Within r2SCAN, cubic zinc telluride is found to have a volume per atom of 28.3 Å3/atom. When it is measured, the volume is 28.22 Å³/atom (diffraction). CdHgS2 (R3m) was studied in r2SCAN, where its volume per atom equals 25.7 Å3/atom. Within MACE-MPA-0 (machine-learned potential), ZrN (zirconium mononitride) (#71) is found to have a volume per atom of 12.2 Å3/atom. When ZrN (Fm-3m) is measured, the volume is 11.99 Å³/atom (diffraction). hcp scandium (#194) was studied in SevenNet-l3i5 (machine-learned potential), where its volume per atom equals 24.7 Å3/atom. As measured, it has a volume of 24.81 Å³/atom (diffraction). CaCoNiAs₂ (#119) was studied in PET-OMat-S (machine-learned potential), where its volume per atom equals 16.6 Å3/atom. Within MACE-MPA-0 (machine-learned potential), Zr₄O₄TeS₃ (#146) is found to have a volume per atom of 16.3 Å3/atom. ZrGeO4 (I41/a) was studied in rigid-ion Morse (force field), where its volume per atom equals 10.5 Å3/atom. In experiments on it, the volume is 10.41 Å³/atom (diffraction). Within PBEsol, Fe₄Co (#139) is found to have a volume per atom of 11.1 Å3/atom. B₄P₃N (#8) was studied in MACE-MPA-0 (machine-learned potential), where its volume per atom equals 10.6 Å3/atom. MnNi₂Ge₂ (#63) was studied in PET-OMat-S (machine-learned potential), where its volume per atom equals 14.1 Å3/atom. Within PBE, Ru₂PSb (#31) is found to have a volume per atom of 15.9 Å3/atom. Within PET-OMAD-S (machine-learned potential), ScTaPb₄ (#22) is found to have a volume per atom of 23.8 Å3/atom. Within PBEsol, As₂STe₂ (#8) is found to have a volume per atom of 25.6 Å3/atom. cristobalite silicon dioxide (#92) was studied in MACE-MPA-0+D3(BJ) (machine-learned potential), where its volume per atom equals 14.0 Å3/atom. As measured, SiO2 (P41212) has a volume of 14.35 Å³/atom (diffraction). MgZnPI (#156) was studied in PBEsol, where its volume per atom equals 27.8 Å3/atom. Within PET-OMAD-S (machine-learned potential), LiLaAg₂ (#123) is found to have a volume per atom of 22.9 Å3/atom. Within r2SCAN+D3(BJ), In₅NP₃As (#44) is found to have a volume per atom of 23.5 Å3/atom. NbWTi₂O₈ (#6) was studied in r2SCAN, where its volume per atom equals 11.0 Å3/atom. Within PBE, Fe (iron) (#225) (remark: doubtful) is found to have a volume per atom of 10.7 Å3/atom. When it is measured, the volume is 11.58 Å³/atom (diffraction). Within PET-OMat-S (machine-learned potential), D03 Fe3Co (Fm-3m) is found to have a volume per atom of 11.5 Å3/atom. Within PBEsol, MnP-type palladium monosilicide is found to have a volume per atom of 14.6 Å3/atom. Experimentally, it has a volume of 14.65 Å³/atom (diffraction). Ti2CTe2 (I4/mmm) was studied in r2SCAN+rVV10, where its volume per atom equals 22.6 Å3/atom. MgZnSiO₄ (#74) was studied in MACE-MPA-0 (machine-learned potential), where its volume per atom equals 9.9 Å3/atom. Within PBEsol, AlIn3N4 (P-43m) is found to have a volume per atom of 14.1 Å3/atom. NbVN₂ (#156) was studied in PBEsol, where its volume per atom equals 11.6 Å3/atom. Within r2SCAN, L21 LaCu₂In is found to have a volume per atom of 20.1 Å3/atom. Experiment gives it a volume of 20.14 Å³/atom (diffraction). Within MS2, Ti₃ZrO₈ (#111) is found to have a volume per atom of 10.1 Å3/atom. Within PET-OMat-S (machine-learned potential), AlBP2 (Cm) is found to have a volume per atom of 16.1 Å3/atom. Mn2NiZn (P4/mmm) was studied in SevenNet-0 (machine-learned potential), where its volume per atom equals 13.0 Å3/atom. Within optB88-vdW, SnSi₄C₅ (#8) is found to have a volume per atom of 11.5 Å3/atom. TaWS₂Te₂ (#8) was studied in r2SCAN+D3(BJ), where its volume per atom equals 22.0 Å3/atom. ZrHf2SiO8 (Pmmm) was studied in PW91, where its volume per atom equals 11.7 Å3/atom.